compound	space group	system	experiment	theory	remark	calculated bandgap [eV]
double perovskite CoLa2O6Pt	-	spins ferromagnetic	-	HSE06 hybrid DFT	doubtful: the k-points may have missed a band edge, or a crossing of bands	2.98
monoclinic tantalum hafnium carbide (TaHfC2)	C2/m	on the lattice of TaNbC2	-	r2SCAN meta-GGA	-	0.00
PbBi2S4	R-3m	-	-	GW (G0W0 from r2SCAN)	-	1.21
TaPd6Al	P4/mmm	-1% uniaxial strain along [001]	-	SG4	-	0.00
orthorhombic sodium indium telluride (NaInTe)	Cmcm	-	-	CAM-B3LYP	doubtful	2.79
tetragonal intermetallic Co2WAl2	I4/mmm	-	-	HSE06 hybrid DFT	-	0.00
rhombohedral cadmium tin selenide (CdSnSe)	R3m	-	-	HSE06 hybrid DFT	-	0.00
orthorhombic hafnium aluminum germanide (HfAlGe)	Cmcm	-	-	HSE06 hybrid DFT	-	0.00
monoclinic lead vanadium oxide (PbVO3)	P21/m	-	-	GGA-PBEsol	-	0.25
Ga2PAs	P-4m2	-	Ga2PAs (alloy, F-43m): band gap = 2.0 eV (300 K)	GGA-PBEsol	-	1.06
TiCu3Al8	C222	at 3 GPa	-	r2SCAN meta-GGA	-	0.00
monoclinic CCl3F3Sn	C2/m	-	-	HSE06+D3(BJ)	-	5.23
UCu2P2	P-3m1	-	-	TM	-	0.00
hexagonal magnesium vanadium nitride (MgVN2)	P63/mmc	-	-	OFR2	-	0.00
AuCu2GeTe4	I-42m	+1% biaxial strain in the (001) plane	-	DFT-LDA	-	0.00
BeCdHg4Zn2Te8	Cm	-	-	GGA-PBEsol	-	0.00
rhombohedral osmium thallium bromide (OsTlBr6)	R-3m	+1.5% uniaxial strain along [11-20]	-	optB88-vdW	-	0.40
C2H7N3Se2	P-1	-	-	DFT-LDA	-	1.13
Heusler CuNi2Sn	-	-	-	HSE06 hybrid DFT	-	0.00
cubic calcium indium fluoride (CaInF6)	Fm-3m	-	-	GGA-PBEsol	-	0.00
monoclinic BCCoSc	Pm	Pm order with 100% unlike pairs	-	HSE06 hybrid DFT	-	0.00
La4Pt2Pd2As3P	Cm	Cm order	-	HSE06 hybrid DFT	-	0.00
NbTa5Mo6	Immm	on the lattice of NbW5Mo6	-	r2SCAN+rVV10	-	0.00
tetragonal intermetallic HfIr5Al4	P4/mmm	+1.5% uniaxial strain along [001]	-	BLYP	-	0.00
SrMg2Ir4Si4	I-42m	-3% uniaxial strain along [100], other dimensions held	-	r2SCAN meta-GGA	-	0.00
orthorhombic cesium sodium selenide (Cs3NaSe4)	Immm	-	-	B1WC	-	1.63
Ta4Fe5Ge	P4/mmm	-	-	MS-B86bl	-	0.00
monoclinic intermetallic Y3ScPt4Ag4	Cm	+3.6% uniaxial strain along [100], other dimensions held	-	HSE06 hybrid DFT	-	0.00
triclinic C6H8Al2O4	P-1	+1% uniaxial strain along [001]	-	evGW@r2SCAN	-	5.54
tetragonal cobalt nickel nitride (Co4Ni4N)	I4/mmm	-	-	MS1	-	0.00
tetragonal Al4Ga2P3Sb3	P-4m2	-1.2% biaxial strain in the (001) plane	-	HSE12s	-	1.08
orthorhombic intermetallic WIr2Co	Cmcm	-	-	HSE06 hybrid DFT	-	0.00